Calculated properties

With HSE06@PBE, we obtain for luzonite-type Ga3InN4 a calculated smallest direct gap of 2.133 eV. When In0.25Ga0.75N (alloy, wurtzite, P63mc) is measured, the band gap is 2.71 eV (film, spectroscopic ellipsometry).
With DFT-PBE, we obtain for LiGaS2 (R3m, no. 160) a formation energy of -0.92 eV/atom.